Simulation summary

[PET-OMAD-S (machine-learned potential)] orthorhombic CaGe (Cmcm, #63) (remark: without LO-TO splitting): ω_max(Γ) = 218 cm-1
[DFT (PBEsol)] sulvanite-type Cu₃NbTe₄: calculated direct gap Eg,dir = 1.370 eV
[DFT (PBEsol)] CdCN2 (R-3m), at 10 GPa: calculated band gap = 2.21 eV
[PET-MAD-S 1.6 (machine-learned potential)] hexagonal TaB₂, uniaxial [11-20] strain of -2.4%: atomic volume = 9.0 Å3/atom; vs experimental value: unstrained TaB2 (P6/mmm): volume = 8.90 Å³/atom (diffraction)